cubic antiperovskite Mn3InN: theory against experiment

### Lattice constant a
| source | value | notes |
|---|---|---|
| DFT (r2SCAN) | 4.08 Å | calculated |
| expt. | 4.029 Å | 295 K |

### Net moment
| source | value | notes |
|---|---|---|
| r²SCAN+SOC | 2.096 μB/atom | calculated |
| hybrid DFT (HSE06) | 2.573 μB/atom | calculated |
| LDA (VWN) | 1.659 μB/atom | calculated |
| DFT-LDA | 0.564 μB/atom | calculated |
| MS2 | 1.865 μB/atom | calculated |
| r²SCAN+rVV10 | 0.694 μB/atom | calculated |
| DFT (PBEsol) | 0.635 μB/atom | calculated |
| DFT (r2SCAN) | 0.702 μB/atom | calculated |
| expt. | 0.618 μB | saturation moment per atom, perovskite, ferromagnetic, per Mn atom |